Simulation summary

PBE+D4 gives wurtzite InSb (P63mc) (started as wurtzite) a V/N of 35.0 Å^3/atom. In the lab, InSb (F-43m) shows a volume of 33.98 Å³/atom (diffraction).
PBEsol gives Ag3In2Sn (P4/mmm) (+0.75% uniaxial strain along [100]) a V/N of 20.2 Å^3/atom.
PBE gives Ga2GeSiO7 (Cm) a V/N of 11.5 Å^3/atom.
PBEsol gives Te (P4/mmm) a V/N of 31.3 Å^3/atom. When Te (P3221) is measured, the volume is 33.77 Å³/atom (diffraction).
PBE predicts that Rb3Na2Br5 (I4/mmm) (at 6 GPa) has a V/N of 29.2 Å^3/atom.
MACE-MPA-0 (machine-learned potential) gives PbSi7C8 (P3m1) (ε_[0001] = -2%, uniaxial) a V/N of 11.3 Å^3/atom.
MACE-MPA-0 (machine-learned potential) predicts that SrNbSbS6 (P312) has a V/N of 26.0 Å^3/atom.
PBE gives SiGeO4 (I-4m2) a V/N of 9.8 Å^3/atom.
CHGNet 0.3.0 (machine-learned potential) predicts that La2MnFeO6 (P4/mmm) has a V/N of 12.3 Å^3/atom.
PBE gives CdZn3Te4 (P3m1) a V/N of 31.2 Å^3/atom.
PBEsol predicts that ZrVP (Pnma) has a V/N of 14.9 Å^3/atom. When it is measured, the volume is 15.39 Å³/atom (diffraction).
MACE-MPA-0+D3(BJ) (machine-learned potential) predicts that In3P2As (P63mc) has a V/N of 26.8 Å^3/atom.
PBEsol predicts that MgCd2Hg3Se6 (P3m1) (+3% uniaxial strain along [1-100]) has a V/N of 28.4 Å^3/atom.
RPBE gives NiTi2 (Fm-3m) a V/N of 17.1 Å^3/atom. Measurements on NiTi2 (Fd-3m) find a volume of 14.94 Å³/atom (diffraction).
rVV10 gives hexagonal GeSb4Te7 (P-3m1) a V/N of 33.2 Å^3/atom.
r2SCAN gives AsNbO4 (P-1) a V/N of 13.8 Å^3/atom.
PBE predicts that InAl3N4 (Pm) (ε_biax = +1.5% in the (001) plane) has a V/N of 12.1 Å^3/atom.
PBEsol gives rorisite (CaFCl) (P4/nmm) a V/N of 16.6 Å^3/atom. Measurements on it find a volume of 17.23 Å³/atom (diffraction).
PBE predicts that LuNiZn (Pnma) has a V/N of 16.9 Å^3/atom.
LDA gives chalcopyrite AgGaS2 a V/N of 20.5 Å^3/atom. In experiments on it, the volume is 21.15 Å³/atom (diffraction).
MACE-MPA-0 (machine-learned potential) gives Ti2CoNi3Si6 (Amm2) (ε_[001] = +1%, uniaxial) (remark: doubtful: it relaxed to a cell whose proportions differ from the given one's by over 8%) a V/N of 13.7 Å^3/atom.
LDA predicts that rutile SnO2 (P42/mnm) has a V/N of 11.9 Å^3/atom. Experiment gives it a volume of 11.92 Å³/atom (diffraction).
LDA predicts that Sc2InGaO6 (R3) (ε_biax = +1.5% in the (0001) plane) has a V/N of 11.3 Å^3/atom.
CHGNet 0.3.0+D3(BJ) (machine-learned potential) predicts that ZnTa2O6 (C2/m) has a V/N of 12.3 Å^3/atom. In the lab, ZnTa2O6 (Pbcn) shows a volume of 11.32 Å³/atom (diffraction).
CHGNet 0.3.0 (machine-learned potential) gives Ta4AlSiC2 (Pm) (under an applied pressure of 20 GPa) a V/N of 12.9 Å^3/atom.
PBEsol predicts that Ga2AlN3 (P3m1) has a V/N of 11.1 Å^3/atom.
PET-OMAD-S (machine-learned potential) gives In3PSb2 (I4/mmm) (ε_[001] = -0.8%, uniaxial) a V/N of 25.1 Å^3/atom.
r2SCAN predicts that rock-salt GeSe (Fm-3m) has a V/N of 22.0 Å^3/atom. Experimentally, GeSe (Pnma) has a volume of 22.91 Å³/atom (diffraction).
PBE predicts that Hf4AlN3 (P63/mmc) (ε_biax = +1% in the (0001) plane) has a V/N of 13.9 Å^3/atom.
vdW-DF-cx predicts that ThB12 (Fm-3m) (at 2.5 GPa) has a V/N of 8.3 Å^3/atom.
r²SCAN+D3(BJ) gives HfSnS4 (P-3m1) (-0.8% uniaxial strain along [11-20]) a V/N of 22.5 Å^3/atom.
PBE gives Pr3CdC (Pm-3m) a V/N of 25.7 Å^3/atom.